First-principles data

Ag7PbP3S12 in P21/c by r2SCAN+D3 -> lattice constant a 10.769 Å, lattice constant b 9.771 Å, lattice constant c 21.141 Å, cell angle β 118.86 degrees
BaMnF4 (barium manganese tetrafluoride) in Cmc2_1 by HSE06+D3 -> lattice constant a 4.216 Å, lattice constant b 15.083 Å, lattice constant c 5.938 Å; vs measured: a = 4.219, b = 15.098, c = 6.001 Å (245 K, diffraction, on the paper's own axes)